Computed values

Q: What does rVV10 give for a neutral selenium vacancy defect (site 1 of 3) in ordered In0.25Ga0.75Se0.75S0.25 (P3m1, no. 156) (32-atom cell) (remark: doubtful)?
A: The calculated widest gap near the Fermi level is 0.358 eV.

Task: estimate the r²SCAN result for a neutral O vacancy (next to 1 Sn) in Ba3ZrSnO7 (I4mm) (24-atom cell).
Answer: calculated widest gap near the Fermi level 1.343 eV and calculated gap between filled and empty levels 1.343 eV

Task: estimate the HSE06@PBE result for a neutral hafnium vacancy defect (next to 4 S and 2 Se) in a sheet of HfSSe (27-atom cell).
Answer: calculated widest gap near the Fermi level 2.351 eV and calculated gap between filled and empty levels 2.351 eV

Q: What does LDA give for MgPbSSe (R3m)?
A: The calculated widest gap near the Fermi level is 0.643 eV and the calculated gap between filled and empty levels is 0.643 eV.

Q: What does GGA-PBEsol give for MgCN2 (magnesium cyanamide) (R-3m, no. 166)?
A: The calculated widest gap near the Fermi level is 3.644 eV and the calculated gap between filled and empty levels is 3.644 eV.

Q: What does LAK give for a neutral Cu vacancy in CuCrO2 (C2/m) (32-atom cell)?
A: The calculated widest gap near the Fermi level is 2.195 eV and the calculated gap between filled and empty levels is 0.000 eV.
Measurements on undoped CuCrO2 (R-3m) find a band gap of 3.2 eV.

Task: estimate the r²SCAN result for lead substituting for scandium in Sc2AlN3 (Immm, no. 71) (1 in 10).
Answer: calculated widest gap near the Fermi level 1.165 eV and calculated gap between filled and empty levels 0.000 eV

Q: What does PBE+D3 give for Al5P2As3 (Imm2)?
A: The calculated widest gap near the Fermi level is 1.404 eV and the calculated gap between filled and empty levels is 1.404 eV.

Task: estimate the rSCAN result for gallium substituting for silicon in orthorhombic tridymite (silicon dioxide) (C2221, no. 20) (25% Ga).
Answer: calculated widest gap near the Fermi level 5.149 eV and calculated gap between filled and empty levels 0.101 eV
In the lab, undoped SiO2 (phase not stated) shows a band gap of 9.0 eV (indirect).

Task: estimate the GGA-PBEsol result for carbon substituting for nitrogen (site 7 of 8) in ordered Ge0.5Si2.5N4 (Pm, no. 6) (12.5% C).
Answer: calculated widest gap near the Fermi level 2.587 eV and calculated gap between filled and empty levels 0.074 eV

Task: estimate the r2SCAN+D3(BJ)-ATM result for P substituting for Se in SnSSe (P-3m1) (under -0.8% of biaxial strain in the (0001) plane (on the ordered crystal's own axes), 1 in 8) (remark: doubtful: the moment doesn't fit the electron count, so bands are partly filled on this k-mesh).
Answer: calculated widest gap near the Fermi level 0.814 eV and calculated gap between filled and empty levels 0.000 eV
Experimentally, SnSSe (alloy, P-3m1) has a band gap of 1.59 eV (nanostructure, diffuse reflectance).

Q: What does HSE give for ordered MoSSe0.5Te0.5 (P3m1, no. 156) (remark: doubtful: the step to a band edge, which was taken from another method's bands, may not hold here)?
A: The calculated widest gap near the Fermi level is 0.811 eV and the calculated gap between filled and empty levels is 0.811 eV.

Task: estimate the mBJ result for neutral interstitial hafnium in ordered Hf0.5Zr0.5O2 (I41/a, no. 88) (24-atom cell).
Answer: calculated widest gap near the Fermi level 3.342 eV and calculated gap between filled and empty levels 0.676 eV

Task: estimate the HSE06@PBE result for YPb2TaO6 (Amm2, no. 38).
Answer: calculated widest gap near the Fermi level 3.812 eV and calculated gap between filled and empty levels 3.812 eV

Task: estimate the PW91 result for indium substituting for germanium (site 1 of 2) in ordered Sn0.25Ge0.75Se2 (P-4, no. 81) (1 in 6).
Answer: calculated widest gap near the Fermi level 1.221 eV and calculated gap between filled and empty levels 0.000 eV

Task: estimate the PBEsol0 result for Al2PAs (R3m) (under +1.2% of biaxial strain in the (0001) plane ({111} on the underlying cubic axes)).
Answer: calculated widest gap near the Fermi level 2.707 eV and calculated gap between filled and empty levels 2.707 eV

Task: estimate the r²SCAN result for Si substituting for P (next to 3 Al and 1 Ga) in Ga2AlP3 (P63mc) (1 in 18).
Answer: calculated widest gap near the Fermi level 1.431 eV and calculated gap between filled and empty levels 0.000 eV

Q: What does WC give for alpha-silicon nitride?
A: The calculated widest gap near the Fermi level is 4.576 eV and the calculated gap between filled and empty levels is 4.576 eV.
As measured, it has an optical gap of 5.6 eV (powder, diffuse reflectance edge).

Q: What does HSE give for Zn3SSe2 (P3m1, no. 156)?
A: The calculated widest gap near the Fermi level is 2.556 eV and the calculated gap between filled and empty levels is 2.556 eV.

Q: What does r²SCAN give for ordered Mg0.125Zn0.875O (Pm, no. 6)?
A: The calculated widest gap near the Fermi level is 1.491 eV and the calculated gap between filled and empty levels is 1.491 eV.

Q: What does SCAN give for ordered Si0.375Ge0.625 (Pmm2, no. 25) (under +0.75% of biaxial strain in the (100) plane ({110} on the underlying cubic axes))?
A: The calculated widest gap near the Fermi level is 0.363 eV and the calculated gap between filled and empty levels is 0.363 eV.

Q: What does GGA-PBE give for SnGe2SeTe2 (P3m1)?
A: The calculated widest gap near the Fermi level is 0.558 eV and the calculated gap between filled and empty levels is 0.558 eV.

Task: estimate the GGA-PBE result for InGa3Al2N6 (P3m1, no. 156).
Answer: calculated widest gap near the Fermi level 0.904 eV and calculated gap between filled and empty levels 0.904 eV

Task: estimate the optB88-vdW result for a neutral sodium vacancy defect (site 1 of 2) in β-sodium disulfide (P63/mmc, no. 194) (under +1% of biaxial strain in the (0001) plane, 32-atom cell).
Answer: calculated widest gap near the Fermi level 1.501 eV and calculated gap between filled and empty levels 0.000 eV

Task: estimate the LDA result for neutral antisite carbon on the silicon sublattice (site 2 of 2) in TiSiC2 (P3m1, no. 156) (32-atom cell).
Answer: calculated widest gap near the Fermi level 0.797 eV and calculated gap between filled and empty levels 0.797 eV

Q: What does HSE06@PBE give for cinnabar mercuric telluride?
A: The calculated widest gap near the Fermi level is 1.083 eV and the calculated gap between filled and empty levels is 1.083 eV.
In experiments on HgTe (phase not stated), the band gap is 0.0 eV (zero-gap material).

Task: estimate the GGA-PBE result for Mg4ZrN4 (P-43m, no. 215).
Answer: calculated widest gap near the Fermi level 2.443 eV and calculated gap between filled and empty levels 2.443 eV

Q: What does r2SCAN0 give for a neutral Cs vacancy (12-fold site) in Cs3ScV2O8 (P-3m1) (28-atom cell) (remark: doubtful: the k-mesh, or the interpolation on it, may be too coarse)?
A: The calculated widest gap near the Fermi level is 4.680 eV and the calculated gap between filled and empty levels is 0.502 eV.

Task: estimate the LDA result for WSeTe (P63mc).
Answer: calculated widest gap near the Fermi level 0.774 eV and calculated gap between filled and empty levels 0.774 eV

Q: What does GGA-PBE give for an ultrathin sheet of ordered W0.5Mo0.5Te2?
A: The calculated widest gap near the Fermi level is 1.167 eV and the calculated gap between filled and empty levels is 1.167 eV.

Q: What does SCAN give for antimony substituting for sulfur in cinnabar (mercuric sulfide) (1 in 12)?
A: The calculated widest gap near the Fermi level is 0.682 eV and the calculated gap between filled and empty levels is 0.315 eV.
Experiment gives undoped HgS (P3221) a band gap of 2.0 eV.

Task: estimate the HSE result for titanium substituting for indium (next to 2 As and 2 P) in In2Ga4PAs5 (Pm, no. 6) (1 in 4) (remark: doubtful).
Answer: calculated widest gap near the Fermi level 0.951 eV